Task: estimate the r2SCAN meta-GGA result for Sn2TiSc3N2 (P3m1) (under biaxial strain of -1.6% in the (0001) plane).
Answer: computed band-gap energy 0.00 eV

Q: What does HSE06+D3 give for C26H10F2N4S2 (P-1) (pressure: 1 GPa)?
A: The length of lattice vector a is 6.968 Å, the lattice parameter b is 7.695 Å, the c is 8.914 Å, the density is 1.693 g/cm³, the average nearest-neighbor distance ⟨dNN⟩ is 1.216 Å and the shortest H–X distance (X in the first shell) is 1.078 Å.
Experimentally, C26H10F2N4S2 (P-1) has a = 7.161, b = 7.949, c = 9.108 Å (on the paper's own axes).

Task: estimate the r2SCAN meta-GGA result for ZrRhAl5 (P4/mmm).
Answer: density of states within about 0.2 eV of the Fermi energy 0.294 states/eV per atom, arithmetic mean of the Voigt and Reuss shear moduli 80.30 GPa, E_VRH 198.0 GPa, C11 243.6 GPa, C12 46.04 GPa and C13 70.30 GPa

Q: What does SevenNet-l3i5 (machine-learned potential) give for InTi2BaO6 (Cm)?
A: The mean atomic volume is 16.2 A^3/atom.

Q: What does MACE-MPA-0 (machine-learned potential) give for ε-W2C (under biaxial strain of -1% in the (11-20) plane)?
A: The mean atomic volume is 12.6 A^3/atom.

Q: What does DFT (PBEsol) give for Bi2InO4F (C2/m) (-1.6% biaxial strain in the (001) plane)?
A: The lowest photon energy hν with α ≥ 10 μm⁻¹ is 3.368 eV, the R at 589 nm is 21.31 %, the n at 589 nm is 2.715, the extinction coefficient at 589 nm is 0.001, the n at 193 nm is 2.145 and the extinction coefficient at 193 nm is 1.749.

Q: What does r2SCAN+D3(BJ) give for C14H12O8S4 (P-1) (uniaxial strain ε = +1% along [001])?
A: The hole effective mass (harmonic mean over directions) is 2.195 mₑ.

Q: What does vdW-DF2 give for V2Pt2Se7Te (P3m1) (spins ferromagnetic) (remark: doubtful: it includes the strain energy of another functional's geometry)?
A: The enthalpy of formation is -0.31 eV per atom.

Q: What does HSE06 hybrid DFT give for Rb2Te5 (C2/m)?
A: The mean atomic volume is 40.5 A^3/atom.

Task: estimate the DFT (PBEsol) result for Zn2Cd3Se4Te (Imm2).
Answer: lowest q = 0 optical phonon frequency ν_opt (minus sign if imaginary) 30.22 cm⁻¹

Task: estimate the r2SCAN+D3(BJ) result for C18H14O2S2 (P-1) (at 1 GPa).
Answer: length of lattice vector a 3.686 Å, lattice parameter b 9.685 Å, c 10.40 Å, density 1.577 g/cm³, average nearest-neighbor distance ⟨dNN⟩ 1.165 Å and shortest H–X distance (X in the first shell) 1.081 Å

Q: What does r2SCAN meta-GGA give for Sn4Ag2In (C2/m) (constrained to the PdAg2Sn4 lattice)?
A: The density of states within about 0.2 eV of the Fermi energy is 0.379 states/eV per atom.